First-principles data

Within PET-OMAD-S (machine-learned potential), Cu2O [Pn-3m] (+1.5% uniaxial strain along [111]) is found to have a volume of 12.5 Å³/atom. Experimentally, unstrained Cu2O (Pn-3m) has a volume of 12.97 Å³/atom (diffraction). Within r2SCAN, Pt7Ni2 [P-31m] (at 2.5 GPa) is found to have a volume of 14.4 Å³/atom. In₂Al₄N₃As₃ [#156] was studied in N12, where its volume equals 17.5 Å³/atom. LaIr₂B₂N [#69] was studied in HISS, where its volume equals 12.5 Å³/atom. smithsonite (zinc(II) carbonate) [#167] (pressure: 3 GPa) was studied in PBEsol, where its volume equals 9.1 Å³/atom. In the lab, ZnCO3 (R-3c) at ambient pressure shows a volume of 9.39 Å³/atom (diffraction). xenon (Xe) [#194] (pressure: 4.5 GPa) was studied in r²SCAN+D3(BJ), where its volume equals 41.2 Å³/atom. V₃B₄ (vanadium boride) [#71] (-2% uniaxial deformation along [100]) was studied in PBEsol, where its volume equals 8.2 Å³/atom. Experimentally, unstrained V3B4 (Immm) has a volume of 8.52 Å³/atom (diffraction). intermetallic HfZr₅Rh₄Cu₂ [#107] (biaxially strained by +3% in the (110) plane) was studied in HSE06, where its volume equals 17.6 Å³/atom. Within r²SCAN+rVV10, Mg2MoWSe8 [C2] is found to have a volume of 24.7 Å³/atom. Within BEEF-vdW, RbY2AgS4 [P-6m2] is found to have a volume of 25.2 Å³/atom. Within PBEsol, Ga₂InN₂Sb [#8] is found to have a volume of 17.0 Å³/atom. Within PBEsol, YScAl2N4 [P2/m] (+3.6% biaxial strain in the (001) plane) is found to have a volume of 11.1 Å³/atom. Within LDA, In₃Te₄ (indium telluride) [#166] (-1.5% uniaxial deformation along [11̄00]) is found to have a volume of 29.4 Å³/atom. lithium zinc orthophosphate (LiZnPO₄) [#82] was studied in AM05, where its volume equals 12.0 Å³/atom. When LiZnPO4 (Cc) is measured, the volume is 12.02 Å³/atom (diffraction). Within BLYP, intermetallic RhPtZnCd [#47] is found to have a volume of 16.9 Å³/atom. YScGe₂O₇ [#5] (biaxially strained by -1.6% in the (001) plane) was studied in PBEsol, where its volume equals 12.8 Å³/atom. Li₂TlAsS₄ [#121] was studied in r2SCAN, where its volume equals 22.6 Å³/atom. Pb₄Cd₂Se₅Te [#164] (biaxially strained by -0.75% in the (0001) plane) was studied in r²SCAN+SOC, where its volume equals 27.8 Å³/atom. Within SCAN+rVV10, TaAu [Cmme] (at 5 GPa) is found to have a volume of 16.6 Å³/atom. PbSi2CGe2 [P3m1] (+2% biaxial strain in the (11-20) plane) was studied in r2SCAN, where its volume equals 21.0 Å³/atom. Within PET-OMAD-S (machine-learned potential), InPO4 [I41/amd] is found to have a volume of 11.1 Å³/atom. Experimentally, InPO4 (Cmcm) has a volume of 11.75 Å³/atom (diffraction). In₂AlGaTe₆ (indium aluminum gallium telluride) [#1] was studied in PET-MAD-S 1.6 (machine-learned potential), where its volume equals 34.5 Å³/atom. Within SevenNet-l3i5 (machine-learned potential), Y₂ScRh₃Ni₃In₃ [#44] is found to have a volume of 17.5 Å³/atom. Within r2SCAN, CdInGa4 [I-4m2] is found to have a volume of 20.9 Å³/atom.